Computed values

## AgMg$_2$WO$_6$ in P2$_1$/c
DFT-r2SCAN results
Néel transition temperature: 51 K
magnetic ordering temperature in the mean-field approximation: 79 K
Weiss temperature: -53 K
width of the magnon spectrum: 53 meV
spin-wave velocity v$_{sw}$ (maximum): 34 km s⁻¹
slowest spin-wave velocity v$_{sw}$: 4.2 km s⁻¹

## half-Heusler GdPdBi
r2SCAN+rVV10 results
Néel transition temperature: 16 K
magnetic ordering temperature in the mean-field approximation: 22 K
Weiss temperature: -44 K
width of the magnon spectrum: 2.0 meV
spin-wave velocity v$_{sw}$ (maximum): 1.2 km s⁻¹
measured: Néel temperature 13.2 K (from the heat capacity and magnetisation, on a single crystal), Curie-Weiss temperature -49.6 K (from the magnetic susceptibility, on a single crystal)